Computed values

Compound; Space group; System; Functional; Volume [Å^3/atom]; expt.
CsHgN3O6; R3, no. 146; -; r²SCAN; 15.5; -
BiGeLiSe3; P3m1, no. 156; P3m1 site ordering, fraction of unlike pairs = 33%; BLYP; 27.3; -
Al4CuRh; C2/m, no. 12; -; PET-OMat-S (machine-learned potential); 14.3; -
Mg7MnO8; P4/mmm; -; PBEsol; 9.5; -
TeZr2; Cmcm, no. 63; biaxial ε∥ = -1.5%, (010) plane; r²SCAN; 22.0; -
Ge6S2Se3Te; P1, no. 1; biaxial ε∥ = -1%, (001) plane; SevenNet-l3i5 (machine-learned potential); 24.2; -
Cu3AsS2Se2; Fmm2; +1.6% biaxial strain in the (100) plane; PBEsol; 19.7; -
Ba2Mg6Si2Ge; Cm; -; PBEsol; 25.3; -
HgPb3S4; P-43m, no. 215; -; optB88-vdW; 33.6; -
BaN2Zr; P4/nmm, no. 129; uniaxial strain ε = +1.5% along [001]; r2SCAN+rVV10; 18.2; -
HgK4P2; R-3m, no. 166; biaxial ε∥ = +1%, (11-20) plane; PBEsol; 35.4; unstrained HgK4P2 (R-3m): volume = 35.78 Å³/atom (diffraction)
C20H13Br2N; P-1, no. 2; -; r2SCAN+D3(BJ); 11.6; -